DFT results

Crystal & Space group & Theory & Result & experiment \\
\hline
Mo8PdBa23O48 & P4/m & r2SCANh & calculated smallest direct band-gap energy E_g,dir 1.69 eV; calculated band gap including spin-orbit coupling 1.40 eV; ρ 6.12 g/cm3; formation energy ΔE_cp relative to the most competing phases 39 meV atom⁻¹ & - \\
As2O5 & P21/c & HSE06 & calculated smallest direct band-gap energy E_g,dir 3.28 eV; calculated band gap including spin-orbit coupling 3.24 eV & - \\
thallium(I) difluorophosphate & Cmcm & HSE06 & calculated smallest direct band-gap energy E_g,dir 5.38 eV & - \\
SnSr2O3 & P21/c & HSE06 & calculated smallest direct band-gap energy E_g,dir 2.78 eV; calculated band gap including spin-orbit coupling 2.77 eV & - \\
FeVO3 & R-3 & r2SCAN+U & calculated smallest direct band-gap energy E_g,dir 0.76 eV & - \\
Mo6ThSe3S5 & R3 & HSE06 & calculated smallest direct band-gap energy E_g,dir 1.55 eV & - \\
HfGaSc2Se6 & C2/m & r2SCAN+rVV10 & calculated smallest direct band-gap energy E_g,dir 1.95 eV & - \\
B11C12N9 & Fmm2 & HSE06 & calculated smallest direct band-gap energy E_g,dir 1.78 eV & - \\
Ca3Si2Te6 & P-31c & HSE06 & calculated smallest direct band-gap energy E_g,dir 2.46 eV; calculated band gap including spin-orbit coupling 2.17 eV & - \\
geikielite (MgTiO3) & R-3 & HSE06 & calculated smallest direct band-gap energy E_g,dir 5.39 eV; ρ 3.92 g/cm3; formation energy ΔE_cp relative to the most competing phases -9 meV atom⁻¹ & band gap = 3.7 eV (geikielite), density = 3.85 g/cm³ (hexagonal, 298 K) \\
rubidium iodide & Cmcm & HSE06 & calculated smallest direct band-gap energy E_g,dir 4.79 eV & RbI (Fm-3m): band gap = 5.8 eV \\
PdLi2S & F-43m & HSE06 & calculated smallest direct band-gap energy E_g,dir 0.17 eV & - \\